First-principles data

PET-OMAD-S (machine-learned potential) predicts that Ruddlesden-Popper barium orthoplumbate (I4/mmm) ([001], [110] shear strain component = +1.8%) (remark: without LO-TO splitting) has a highest zone-center phonon of 547 cm⁻¹.
r2SCAN+rVV10 gives TaWSe4 (P-3m1) ((0001) in-plane biaxial strain of -0.5%) a density of states within about 0.4 eV of the Fermi level of 0.337 states/eV per atom.
PBEsol predicts that L11 CuNi (remark: doubtful) has a density of states within about 0.2 eV of the Fermi level of 0.835 states/eV per atom and a spin polarisation near the Fermi level of -14.21 %.
PBE predicts that zinc-blende aluminum antimonide (remark: without LO-TO splitting) has a highest zone-center phonon of 303 cm⁻¹. In the lab, AlSb (F-43m) shows a highest zone-centre phonon of 319 cm⁻¹ (infrared reststrahlen reflectivity).
PBEsol gives Mn2IrCoGe2 (P-6m2) a density of states within about 0.2 eV of the Fermi level of 0.714 states/eV per atom, a spin polarisation near the Fermi level of -3.90 % and a largest spin moment on one atom of 2.637 μB.
PBE+U gives La3Mn2O7 (Cmcm) a formation energy of -3.15 eV per atom.
PET-OMAD-S (machine-learned potential) predicts that LaIrP (I41md) ((110) in-plane biaxial strain of -1.5%) has a lowest optical phonon at the zone centre (negative if imaginary) of 10.70 cm⁻¹.
PET-OMAD-S (machine-learned potential) gives HfSnO4 (Cmmm) ((001) in-plane biaxial strain of +3%) a volume of 12.8 Å³ per atom.
MACE-MPA-0 (machine-learned potential) gives Ag2PbSnO4 (P-3m1) (4 GPa) a volume of 16.4 Å³ per atom.
LDA (VWN) predicts that lithium chloride (I4/mmm) (remark: doubtful) has a hole mass (harmonic mean over directions) of 1.118 m_e.
PBE+U gives Ni3Sb2O7 (Cmc21) a calculated gap between filled and empty bands at the mesh's k-points, which can be wider than the band gap (0 if under 0.1 eV) of 0.00 eV.
PBEsol gives MgTe (Fm-3m) a bulk modulus of 50 GPa.
BLYP predicts that MnFe2Pt2Co7 (Pmm2) ([100], [010] shear strain component = +4.5%) has a magnetic moment of 1.71 μB per atom.
r²SCAN predicts that NaBaF3 (Pm-3m) has a formation energy of -3.56 eV per atom.
HSE06@PBE predicts that beta-silver tetraiodomercurate ((001) in-plane biaxial strain of -1.2%) has a calculated smallest direct gap of 2.155 eV. Measurements on Ag2HgI4 (I-4) find a band gap of 2.45 eV (nanostructure, diffuse reflectance).
rev-vdW-DF2 predicts that TiTa (Cmmm) has a density of states within about 0.2 eV of the Fermi level of 1.781 states/eV per atom, a mean Fermi velocity of 3.550 10⁵ m/s and an energy relative to the P-6m2 structure of -94.53 meV/atom.
r²SCAN gives ordered AlAs0.5Sb0.5 (P3m1) a lowest optical phonon at the zone centre (negative if imaginary) of 61.69 cm⁻¹.
PBEsol gives IrCo2Pt (C2/m) ((001) in-plane biaxial strain of +2%) a density of states within about 0.2 eV of the Fermi level of 1.261 states/eV per atom, a mean Fermi velocity of 3.100 10⁵ m/s, a spin polarisation near the Fermi level of -33.09 %, a largest spin moment on one atom of 1.807 μB and a mean in-plane stress, positive in tension of 8.161 GPa.
LDA gives face-centered cubic gold a density of 19.76 g/cm³, a mean distance to the nearest neighbour of 2.861 Å, a lattice constant a of 4.046 Å and a mean distance from the Au site to its 12 nearest neighbours of 2.861 Å. Experimentally, it has a density of 19.3 g/cm³ (fc cubic, 293 K) and a = 4.07 Å (fcc, 298 K).
r²SCAN gives Ga2Al3PSb4 (R3m) ((0001) in-plane biaxial strain of +2%) a volume of 28.2 Å³ per atom.
PBE+U predicts that Sr2VCrO5 (Ima2) has a formation energy of -2.71 eV per atom.
PBE+D3(BJ) gives antimony trisulfide (R-3m) a volume of 23.6 Å³ per atom. Experiment gives Sb2S3 (Pnma) a volume of 24.16 Å³/atom (diffraction).
PBEsol gives Zr6NiZn (Pm-3) (uniaxial strain ∥ [111]: +1.6%, transverse dimensions constant) a mean distance to the nearest neighbour of 2.746 Å, a shortest distance from Zn to its first shell of neighbours of 3.014 Å and a longest distance from Zn to its first shell of neighbours of 3.043 Å.
PET-OMat-S (machine-learned potential) predicts that SrCaAlTaO6 (F-43m) has a volume of 11.9 Å³ per atom.
PBEsol gives InGaAl2O6 (R32) (R32 order with 100% unlike pairs) an energy relative to the R3 order of 29.79 meV/atom.
LDA predicts that titanium monoxide (P-62m) has a volume of 9.8 Å³ per atom. Experimentally, TiO (Fm-3m) has a volume of 9.11 Å³/atom (diffraction).
MACE-MPA-0 (machine-learned potential) predicts that NbV3O8 (P2/m) ([100], [010] shear strain component = +3.6%) has an energy relative to the unstrained cell of 3.512 meV/atom and a shear stress of 2.832 GPa.
PBEsol gives zinc-blende hafnium carbide (+3% axial strain in the [001] direction) a volume of 15.8 Å³ per atom.
MACE-MPA-0 (machine-learned potential) gives LaRu3As2 (P6/mmm) ((0001) in-plane biaxial strain of -1.6%) an energy relative to the unstrained cell of 7.495 meV/atom and a mean in-plane stress, positive in tension of -4.284 GPa.
PET-MAD-S 1.6 (machine-learned potential) gives ordered Zr0.25Ti1.75N (Amm2) a formation energy of -1.45 eV per atom.
revPBE gives BaAlSiH (P3m1) (+0.5% biaxial strain in the (0001) plane) an energy relative to the unstrained cell of 0.344 meV/atom and a mean in-plane stress, positive in tension of 0.650 GPa.
vdW-DF-C09 gives BiSn (Fm-3m) (remark: doubtful) a density of states within about 0.2 eV of the Fermi level of 0.560 states/eV per atom and a mean Fermi velocity of 13.15 10⁵ m/s.